r2SCAN predicts that PbHg2ZnSe4 (R3m) has a direction-averaged hole mass m$_{h}$ (harmonic mean) of 0.297 m_e.
TM gives LaIrSn$_{2}$ (Cmcm, no. 63) (on the lattice of LaIrGa2) a density of states N(E) averaged over approximately E$_{F}$ ± 0.2 eV of 0.418 states/eV per atom.
HSE06 gives ZnGeO$_{3}$ (R$\bar{3}$c, no. 167) (on the lattice of ZnSnO3) a ⟨d$_{NN}$⟩ of 2.026 Å and a mean Ge-site bond distance (CN = 6) of 2.030 Å.
PET-MAD-S 1.6+D3(BJ) (machine-learned potential) gives Li$_{2}$MgI$_{4}$ (Cmmm, no. 65) a lowest zone-centre optic mode frequency (negative when imaginary) of 57.88 cm-1.
GFN1-xTB (tight binding) gives SiC (P3m1) (+2% biaxial strain in the (11-20) plane) a mean atomic volume of 12 Å³/atom. Experimentally, unstrained SiC (R3m) has a volume of 10.35 Å³/atom (diffraction).
r²SCAN+rVV10 gives C8H18N4O6 (P21/c) (at 2 GPa) a calculated band gap of 3.9 eV.
LDA gives Li$_{3}$SbO$_{4}$ (I4/mmm, no. 139) a m$_{e}$* of 0.60 m_e.
TPSS gives ZrTiAs$_{2}$Se$_{2}$ (C2/m, no. 12) a calculated band gap of 0.0 eV.